chalcopyrite CuAlSe2 (I-42d): theory against experiment

Density. Calculations give 4.639 g/cm³ with PBE, 4.7 g/cm³ with HSE06, 4.77 g/cm³ with r2SCAN, 4.85 g/cm³ with HSEsol, 4.958 g/cm³ with LDA, 4.83 g/cm³ with r²SCAN+rVV10, 4.852 g/cm³ with r²SCAN+D3(BJ), 4.78 g/cm³ with r²SCANh, 4.835 g/cm³ with PBEsol, 4.92 g/cm³ with HSE06+D3 and 4.5 g/cm³ with B3LYP. Experiment gives 4.7 g/cm³ (chalcopyrite) and 4.69 g/cm³ (chalcopyrite, 298 K).

Volume. Calculations give 21.59 Å³/atom with vdW-DF-cx, 21.6 Å³/atom with r²SCAN0, 22.23 Å³/atom with PBE, 21.61 Å³/atom with r2SCAN, 21.23 Å³/atom with OFR2, 21.4 Å³/atom with MS2, 22.28 Å³/atom with MACE-MPA-0 (machine-learned potential), 22.54 Å³/atom with rVV10, 21.93 Å³/atom with HSE06, 23.46 Å³/atom with BLYP, 21.66 Å³/atom with AFQMC on the volume (with the RPA's size correction), 21.34 Å³/atom with PBEsol, 20.74 Å³/atom with LDA and 21.43 Å³/atom with AM05. Experiment gives 21.54 Å³/atom (diffraction).